crystal & space group & case & functional & remark & result & measured \\
\hline
Cs3KH4O4 & P1 & - & DFT (PBEsol) & doubtful: it relaxed to a cell whose proportions differ from the given one's by over 8% & hole mass (harmonic mean over directions) 2.200 m_e; shear modulus (Hill average) 11.17 GPa; Young's modulus (Hill average) 28.97 GPa; highest zone-centre vibration of the computed cell 3326 cm⁻¹; energy of mixing from KHO and CsHO in the Cmc21 structure 13.78 meV/atom; Poisson's ratio (Hill average) 0.297 & - \\
cubic RbBaP & F-43m, cubic & - & r²SCAN+rVV10 & doubtful: it includes the strain energy of another functional's geometry & formation energy -0.8 eV per atom & - \\
cubic LiZrPtIn & F-43m, cubic & - & DFT (PBEsol) & without LO-TO splitting & highest zone-center phonon 373 cm⁻¹ & - \\
ZrTi2SSe5 & Cm & - & r²SCAN+D3(BJ) & - & volume 23 Å³ per atom & - \\
monoclinic W2Mo2Te3S3Se2 & Pm, monoclinic & - & DFT-LDA & - & electron effective mass 0.65 electron masses & - \\
rhombohedral In2Al5P3Sb4 & R3m, rhombohedral & - & r2SCAN meta-GGA & without LO-TO splitting & highest zone-center phonon 440 cm⁻¹ & - \\
monoclinic K2NaInI4 & P2/m, monoclinic & - & PET-OMAD-S (machine-learned potential) & - & shear modulus (Hill average) 6.09 GPa; Young's modulus (Hill average) 16.11 GPa; Poisson's ratio (Hill average) 0.323; longitudinal speed of sound in a polycrystal 2.483 km/s; transverse speed of sound in a polycrystal 1.270 km/s; elastic Debye temperature 124.1 K & - \\
monoclinic Ba2AuIn3 & Cm, monoclinic & (001) in-plane biaxial strain of +3%, no out-of-plane cell relaxation & r2SCAN meta-GGA & without LO-TO splitting & highest zone-center phonon 124 cm⁻¹ & - \\
orthorhombic CsSnH & Ama2, orthorhombic & +1.5% shear deformation between [010] and [100] & DFT (PBEsol) & - & calculated smallest direct gap 0.740 eV & - \\
AuPO4 & I-4 & - & PET-MAD-S 1.6 (machine-learned potential) & without LO-TO splitting & highest zone-center phonon 1000 cm⁻¹ & - \\
monoclinic Zn3STe2 & Cc, monoclinic & - & Stillinger-Weber (force field) & - & shear modulus (Hill average) 32.00 GPa; Young's modulus (Hill average) 85.26 GPa; highest zone-centre vibration of the computed cell 426.5 cm⁻¹; Poisson's ratio (Hill average) 0.332; longitudinal speed of sound in a polycrystal 4.916 km/s; transverse speed of sound in a polycrystal 2.466 km/s & - \\
RuCoGa2 & P4/mmm & - & DFT (PBEsol) & - & resistivity times mean free path, ρλ (mean over directions) 10.90 10⁻¹⁶ Ω m²; resistivity times mean free path, ρλ (in the basal plane) 10.96 10⁻¹⁶ Ω m²; resistivity times mean free path, ρλ (along c) 10.79 10⁻¹⁶ Ω m²; Poisson's ratio (Hill average) 0.288; longitudinal speed of sound in a polycrystal 5.978 km/s; transverse speed of sound in a polycrystal 3.263 km/s & - \\
YHfNi & P4/nmm & - & HSE06 hybrid DFT & - & density of states within about 0.2 eV of the Fermi level 0.818 states/eV per atom & - \\
orthorhombic GaAl2N3 & Immm, orthorhombic & +0.75% biaxial strain parallel to (010) & r2SCAN meta-GGA & - & calculated band gap 3.4 eV & GaAl2N3 (alloy, P63mc): band gap 4.87 eV (film, optical transmittance and reflectance) \\
Pd5PtCu2 & I4/mmm & - & PET-OMat-S (machine-learned potential) & - & shear modulus (Hill average) 53.34 GPa; Young's modulus (Hill average) 144.9 GPa; highest zone-centre vibration of the computed cell 222.8 cm⁻¹; energy of mixing from Pt3Cu and Pd3Cu in the P4/mmm structure -11.76 meV/atom; Poisson's ratio (Hill average) 0.359; longitudinal speed of sound in a polycrystal 4.443 km/s & - \\
cubic LiNbOsPb & F-43m, cubic & - & DFT-LDA & without LO-TO splitting & highest zone-center phonon 390 cm⁻¹ & - \\